Cd2Mg7ZnTe10 [Pm] was studied in PBEsol, where its mean bond length at the Zn site for 4-fold coordination equals 2.678 Å and its mean bond length at the Mg site for 4-fold coordination equals 2.786 Å.
The (11-20) surface of Ga2CO [P3m1] (5.0 Å film) was studied in PBE, where its average nearest-neighbor distance equals 1.937 Å, its vertical distance between the film's topmost and bottommost nuclei equals 3.666 Å and its minimum distance between any two atoms equals 1.909 Å.
A neutral Li interstitial in LaTaO4 [C2/c] (24-atom cell) was studied in PBEsol (remark: doubtful: the moment doesn't fit the electron count, so bands are partly filled on this k-mesh), where its total spin moment m_s of the cell equals 0.618 Bohr magnetons and its largest local magnetic moment (spin contribution) equals 0.086 Bohr magnetons.
A (100) slab of W-Mo compound W3Mo2 [C2/m, no. 12] (13.0 Å film) was studied in PBEsol, where its computed band gap E_g equals 0.00 eV.
Within revPBE, neutral Ti on the Nb site in titanium tantalum niobium carbide TiTaNbC3 [P3m1, no. 156] (24-atom cell, from the pure elements) (remark: doubtful: it includes the strain energy of another functional's geometry) is found to have an energy of formation of -0.77 eV.
Neutral Zr on the vanadium site in C15 ZrV2 (24-atom cell) was studied in r2SCAN, where its density of states N(E) averaged over approximately E_F ± 0.4 eV equals 1.619 states/eV per atom.
The neutral Cr vacancy in a sheet of GeCr2SiSe6 (30-atom cell, from the pure elements) was studied in r2SCAN+rVV10 (remark: doubtful: it includes the strain energy of another functional's geometry), where its energy of formation equals 4.48 eV.
Within PBE, a (11-20) slab of lutetium telluride LuTe [P63/mmc, no. 194] (10.0 Å film) is found to have a work function Φ of 3.19 eV.
Hg2SeS [P-4m2, no. 115] was studied in LDA (remark: doubtful), where its Hill shear modulus equals 13.38 GPa, its E_Hill equals 37.45 GPa, its isotropic Poisson ratio (VRH) equals 0.399, its polycrystalline longitudinal sound velocity equals 3.151 km s⁻¹, its transverse sound velocity v_t of the polycrystalline aggregate equals 1.291 km s⁻¹ and its elastic-constant Debye temperature T_D equals 145.9 K.
Within PET-OMat-S (machine-learned potential), neutral Sn on the Ni site (site 2 of 2) in Ag-Cu-Ni-Sn compound AgCu3Ni2Sn2 [Pm, no. 6] (32-atom cell, from the pure elements) is found to have an energy of formation of 1.45 eV.
Within r2SCAN+rVV10, neutral interstitial Te in TaMoSe2Te2 [P-6m2, no. 187] (24-atom cell) (remark: doubtful: the cells may differ in a second way, such as a distortion that only some of them made, so their differences needn't come from the stated change) is found to have a density of states N(E) averaged over approximately E_F ± 0.4 eV of 0.344 states/eV per atom.
Within r2SCAN+D3(BJ), Ga3Al9O16N2 [P1, no. 1] (far pair) is found to have a computed maximum gap around the Fermi energy of 2.089 eV and a computed energy separation between the highest filled and lowest empty states of 2.061 eV.
A 2D sheet of W2SSe3 [C2/m, no. 12] (1 layer) was studied in r2SCAN+D3(BJ), where its energy of cleavage equals 0.45 J/m².
The (110) surface of rutile GeO2 [P42/mnm] (12.5 Å film) was studied in PBE+D3(BJ), where its ionization potential (IP) equals 7.78 eV.
Se substituting for S (site 2 of 5) in Cd2HgZn2S5 [Cm] (1 in 15) was studied in PBE, where its substitutional energy equals 0.01 eV.
a Si3GeSn2(010) slab [Imm2, no. 44] (8.3 Å film, hydrogen-capped) was studied in PBE (remark: doubtful: it includes the strain energy of another functional's geometry), where its surface energy referenced to the bulk and molecular H2 equals 0.254 J/m².
Within HSE06@PBE, GeSiO4 [P21/c, no. 14] is found to have a computed direct band gap of 4.573 eV.
the Fe-Mo-Ni compound Fe2MoNi2 [C2/m, no. 12] was studied in LDA, where its net spin moment equals 1.02 μB/atom.
Within PET-OMAD-S (machine-learned potential), a (110) slab of cubic diamond (C) (16.4 Å film, hydrogen-capped) is found to have a surface energy referenced to the bulk and molecular H2 of -0.866 J/m².
A 2D sheet of SnPS3 [R-3, no. 148] (1 layer) was studied in rev-vdW-DF2, where its average nearest-neighbor distance equals 2.221 Å, its separation of the outermost nuclei along the surface normal equals 3.367 Å and its a equals 6.579 Å.
Within MACE-MPA-0 (machine-learned potential), Al2PSb [Cm, no. 8] is found to have a cell volume per atom of 24.7 Å³ per atom.
Within PBEsol, Ca substituting for Ba in Ba-Sr-Bi compound BaSrBi6 [P4/mmm, no. 123] (1 in 4) is found to have an a of 4.993 Å, a unit-cell parameter c of 10.10 Å, a doped-site bond distance d_avg, averaged over the 12 nearest neighbours of 3.477 Å and a ΔV/V (per-atom volumes) of -1.060 %.
a CuPt-ordered In2PAs(11-20) slab (4.2 Å film) was studied in r2SCAN, where its surface energy per unit area equals 0.52 J/m².
Within PBEsol, a wurtzite AlAs(11-20) slab [P63mc, no. 186] (8.0 Å film) is found to have a computed band gap E_g of 1.62 eV. As measured, bulk AlAs (F-43m) has a band gap of 2.16 eV.
Sn3GeS2Se6 [P-3m1] was studied in PBE+D3(BJ), where its computed energy separation between the highest filled and lowest empty states equals 0.087 eV.
Ge3Sn3Si2 [Cm, no. 8] was studied in PBE, where its K_0 equals 51 GPa.
The (11-20) surface of MoP [P-6m2] (11.2 Å film) was studied in r2SCAN, where its density of states N(E) averaged over approximately E_F ± 0.2 eV equals 0.641 states/eV per atom.
A sheet of SnGeS2Se2 [Pm] (3 layers) was studied in r2SCAN+rVV10, where its computed direct band gap equals 0.404 eV.
Within PBEsol, a (10-11) slab of barium cadmium antimonide BaCd2Sb2 [P-3m1, no. 164] (7.3 Å film) is found to have an average nearest-neighbor distance of 2.920 Å, a vertical distance between the film's topmost and bottommost nuclei of 4.487 Å and a minimum distance between any two atoms of 2.765 Å.
Within optB88-vdW, a (100) slab of Sr-Pb compound Sr2Pb3 [P4/mbm, no. 127] (16.9 Å film) is found to have a surface energy per unit area of 0.58 J/m².
A (11-20) slab of titanium aluminum nitride Ti3AlN4 [P3m1, no. 156] (6.4 Å film) was studied in rev-vdW-DF2, where its density of states N(E) averaged over approximately E_F ± 0.2 eV equals 0.403 states/eV per atom.
a β-ThCl4(110) slab (14.9 Å film) was studied in HSE03, where its computed band gap E_g equals 5.07 eV.